At the SevenNet-0 (machine-learned potential) level, GeSi6C in R3m (at p = 15 GPa) shows a volume of 15.9 Å³ per atom. According to MS0, Li2PbGeSe2S2 in Fmm2 has a volume of 22.5 Å³ per atom. When Cs2PtI6 (Fm-3m) is measured, the volume is 38.59 Å³/atom (diffraction). According to DFT (r2SCAN), cesium platinum iodide in Fm-3m has a volume of 43.0 Å³ per atom. According to DFT (PBEsol), Pb2ZnSe2Te in P-3m1 has a volume of 26.2 Å³ per atom. At the WC level, Sn2SSe in I41/amd shows a volume of 25.0 Å³ per atom. According to rVV10, Mo2SSeTe2 in R3m has a volume of 22.9 Å³ per atom. According to hybrid DFT (HSE06), Ra2Mg4Se5S in C2 has a volume of 26.6 Å³ per atom. According to GAM, Pd4Zn2InSn in P4/mmm has a volume of 16.7 Å³ per atom. According to DFT-LDA, NbCoSi in F-43m (+3% uniaxial strain along [111]) has a volume of 14.3 Å³ per atom. At the MS-B86bl level, BaPdCuSi in R3m shows a volume of 22.3 Å³ per atom. At the PET-OMat-S (machine-learned potential) level, Zr2Pd3Si in R-3m shows a volume of 16.9 Å³ per atom. At the MS-B86bl level, CsLiMnTe2 in I-4m2 (-1.6% biaxial strain in the (001) plane) (remark: not the ground state) shows a volume of 34.2 Å³ per atom. According to MACE-MPA-0 (machine-learned potential), K6Hg3O in C2/m has a volume of 40.4 Å³ per atom. According to r2SCAN+SOC, CaZr2Pt2 in I4/mmm has a volume of 23.0 Å³ per atom. At the DFT (PBEsol) level, LaY2Cd3 in P-3m1 shows a volume of 26.4 Å³ per atom. At the SevenNet-l3i5 (machine-learned potential) level, Nb8Sn in Fmmm shows a volume of 18.7 Å³ per atom. At the MACE-MPA-0 (machine-learned potential) level, Y2PdPtAu2Ag2 in C222 (remark: doubtful: it relaxed to a cell whose proportions differ from the given one's by over 8%) shows a volume of 19.5 Å³ per atom. According to hybrid DFT (HSE06), AgLaCu in P4/nmm has a volume of 23.3 Å³ per atom. At the DFT (PBEsol) level, In4AlSb3P2 in Cm (-0.5% biaxial strain in the (001) plane) shows a volume of 29.3 Å³ per atom. According to vdW-DF, Hg2Zn2Se3Te in C2 has a volume of 30.5 Å³ per atom. At the optB88-vdW level, cubic calcium ferrate(IV) shows a volume of 10.6 Å³ per atom. At the hybrid DFT (HSE06) level, diiron silicide in P-3m1 (remark: doubtful) shows a volume of 11.8 Å³ per atom. According to GFN1-xTB (tight binding), Sn3Ge5 in Cm has a volume of 27.1 Å³ per atom. According to SOGGA, HfTiNi6 in Cmmm has a volume of 11.8 Å³ per atom. At the WC level, BaMgCu in P4/nmm (remark: doubtful: it relaxed to a cell whose proportions differ from the given one's by over 8%) shows a volume of 27.1 Å³ per atom. At the r2SCAN+D3(BJ) level, TiSn3O8 in Immm shows a volume of 11.6 Å³ per atom. At the DFT (PBEsol) level, Ga2Al2NSb3 in Cm shows a volume of 23.1 Å³ per atom. At the MACE-MPA-0 (machine-learned potential) level, TaOsRh2 in P4/mmm shows a volume of 15.0 Å³ per atom. According to DFT (PBEsol), MgHg4SSeTe3 in Cm has a volume of 30.7 Å³ per atom. According to DFT (r2SCAN), Ag2ZnSiSe4 in Pc has a volume of 24.2 Å³ per atom. According to DFT (PBEsol), SrCu4In in F-43m has a volume of 16.1 Å³ per atom. According to DFT (PBEsol), In4PBi2Sb in P-4m2 has a volume of 33.6 Å³ per atom.